Calculated properties

formula	space group	case	theory	remark	average volume per atom [Å³/atom]	expt.
ordered Sn0.125Ge0.875	I-42m	-	DFT (PBE)	-	25.4	-
MgSnV2O8	Amm2	-	DFT-LDA	-	11.5	-
cubic perovskite AlBiO3	-	8 GPa	PET-MAD-S 1.6 (machine-learned potential)	-	10.2	-
ordered Hf0.4Ti0.6C	R-3m	-	DFT (PBE)	-	11.2	-
In3AlN4	C2/m	-	PET-OMat-S (machine-learned potential)	-	12.0	-
bcc molybdenum	-	-	DFT-LDA	-	15.1	volume = 15.58 Å³/atom (diffraction)
ordered ScIn0.5Ga0.5S3	Cm	+1% (001) biaxial strain	PET-OMat-S (machine-learned potential)	-	22.7	-
SiSbAsO7	P63	at 20 GPa	r2SCAN+rVV10	-	11.2	-
NiCo3Si4	R3	4 GPa	DFT (PBEsol)	-	10.5	-
CrGdTeO6	P-31c	-	PBE+U	-	13.0	-
ordered Ge0.5Sn0.5O2	Cmmm	-	rigid-ion Morse (force field)	-	10.6	-
ordered HfW0.5Mo1.5N3	P3m1	-1.5% (0001) biaxial strain	DFT (PBEsol)	-	10.1	-
NaCl-type calcium selenide	-	-	PET-OMat-S (machine-learned potential)	-	26.6	-
MnIn2TiO6	P-6m2	-1% uniaxial strain along [11-20]	MACE-MPA-0 (machine-learned potential)	-	12.6	-
SiC3	R3m	+0.75% biaxial strain in the (0001) plane	GFN1-xTB (tight binding)	-	8.4	-
Zn6MgO7	C2/m	-	MACE-MPA-0 (machine-learned potential)	-	10.1	-
CuScK2I6	Fm-3m	-	PET-OMat-S (machine-learned potential)	-	38.6	-
Ta2NbZrSi4	Pmmm	-	DFT (PBEsol)	-	15.9	-
alpha-cristobalite SiO2	P41212	-1% uniaxial strain along [110]	DFT (PBE)	doubtful: the reference from which the result counts may be unsound	14.1	unstrained SiO2 (P41212): volume = 14.36 Å³/atom (301 K, diffraction)
CaC2-type strontium dicarbide	-	-	DFT (PBE)	-	19.2	volume = 19.09 Å³/atom (diffraction)
Ti2Nb2VN5	R3m	+1.5% biaxial strain in the (0001) plane	MACE-MPA-0 (machine-learned potential)	-	10.0	-
Ti5ZrN6	C2/m	under uniaxial strain of +1.2% in the [100] direction	DFT (PBE)	-	10.1	-
SnLiO3	P4mm	-	DFT (PBEsol)	-	13.3	-
CdPbSeTe	P3m1	-	RPBE	-	41.1	-
tetragonal potassium hexabromostannate	-	+1.2% (001) biaxial strain	MACE-MPA-0 (machine-learned potential)	-	36.9	-
Al3AsSb2	I-4m2	-	DFT (PBEsol)	-	27.1	-
Ta2LaCaO6	Fm-3m	-	revPBE	-	13.5	-
CuAu7	C2/m	-	EAM (force field)	-	16.0	-
mackinawite (ferrous sulfide)	P4/nmm	-	r2SCAN+rVV10	-	15.7	volume = 17.03 Å³/atom (298 K, diffraction)
Fe6CuZn5B3	Cmcm	-	DFT (PBE)	-	11.1	-
BaPbTi2O6	P4/mmm	-	DFT (PBEsol)	-	12.3	-
ordered Sr0.5Ca0.5HfO3	Pmm2	-	DFT (PBEsol)	-	13.7	-